Calculated properties

ordered Cd₀.₆Zn₀.₄Se₀.₂Te₀.₈ (R3m) by r2SCAN → mean atomic volume 31.2 Å³ per atom
SrCaCuAl intermetallic (Cm) by HSE06 → mean atomic volume 32.3 Å³ per atom
molybdenum nickel silicide MoNiSi (Imma) by SOGGA → mean atomic volume 12.0 Å³ per atom
ordered Ge₀.₅Si₂.₅C (Amm2), at 1.5 GPa by HSE06 → mean atomic volume 14.9 Å³ per atom
V₂Cu intermetallic (Fmmm) by rev-vdW-DF2 → mean atomic volume 12.7 Å³ per atom
RuAl intermetallic (Pm) by LDA → mean atomic volume 13.4 Å³ per atom [observed: RuAl (Pm-3m): volume 13.39 Å³/atom (diffraction)]
LaTiPt₂Zn intermetallic (I-4m2) by r2SCAN+rVV10 → mean atomic volume 19.6 Å³ per atom
BiClSe (P6₃mc) by vdW-DF-cx → mean atomic volume 29.5 Å³ per atom
molybdenum silicide Mo₃Si₂ (P4/mbm) by HSE06 → mean atomic volume 14.0 Å³ per atom
strontium magnesium nitride SrMg₂N₂ (P-3m1), +2% (0001) biaxial strain by PET-OMAD-S+D3(BJ) (machine-learned potential) → mean atomic volume 14.2 Å³ per atom
ZrPtSe2Te2 (P3m1) by LDA → mean atomic volume 23.5 Å³ per atom
Au₂AgZn intermetallic (P4/mmm), at 3 GPa by r2SCAN+SOC → mean atomic volume 16.0 Å³ per atom
ordered PbS₀.₈Te₀.₂ (C2/m) by HSE06 → mean atomic volume 28.1 Å³ per atom
CaNi₂PtAl₂ intermetallic (Cmmm) by LDA → mean atomic volume 15.1 Å³ per atom
Hf6TaNbAl4 (C2/m) by PBEsol → mean atomic volume 18.6 Å³ per atom
AlBN2 (R3m), at 6 GPa by PBEsol → mean atomic volume 8.0 Å³ per atom
CdHg₅Se₂Te₄ (Cm), at 2 GPa by Stillinger-Weber (force field) → mean atomic volume 30.4 Å³ per atom
Si5GeP8 (Cc) by PET-MAD-S 1.6 (machine-learned potential) → mean atomic volume 20.9 Å³ per atom
V₃CuAg intermetallic (Cmcm) by PBEsol → mean atomic volume 13.4 Å³ per atom
ordered AlSb₀.₇₅As₀.₂₅ (R-3m), at 3 GPa by HSE06 → mean atomic volume 21.1 Å³ per atom
Mg₂AgHg₃ intermetallic (R-3m) by HSE06 → mean atomic volume 21.9 Å³ per atom
calcium silicide CaSi₂ (P4₃32) by PET-OMAD-S (machine-learned potential) → mean atomic volume 21.1 Å³ per atom [observed: CaSi2 (P-3m1): volume 22.25 Å³/atom (diffraction)]
AlBP2 (P-4m2) by r2SCAN → mean atomic volume 15.8 Å³ per atom
AlGa₃N₃Sb (P3m1) by LAK → mean atomic volume 16.4 Å³ per atom
ScMoV₄ intermetallic (F-43m) by r2SCAN → mean atomic volume 15.1 Å³ per atom
Li₃Ru intermetallic (P6₃/mmc) by r2SCAN (remark: doubtful) → mean atomic volume 13.9 Å³ per atom
Ta₃Al₅ intermetallic (Cmmm) by SevenNet-0 (machine-learned potential) → mean atomic volume 16.5 Å³ per atom
ordered Sn₀.₅Ge₀.₅Se₀.₅Te₀.₅ (R3m), at 1.5 GPa by LDA → mean atomic volume 24.8 Å³ per atom
LaSc₃ intermetallic (P-6m2) by vdW-DF2 → mean atomic volume 28.7 Å³ per atom
Sc₃Co₆ZnIn₂ intermetallic (C2/m) by r2SCAN+rVV10 → mean atomic volume 13.9 Å³ per atom
CaMgS2 (R-3m) by PBEsol → mean atomic volume 19.8 Å³ per atom
Mg₂LaHg₂ intermetallic (Fmmm) by HSE06 → mean atomic volume 25.6 Å³ per atom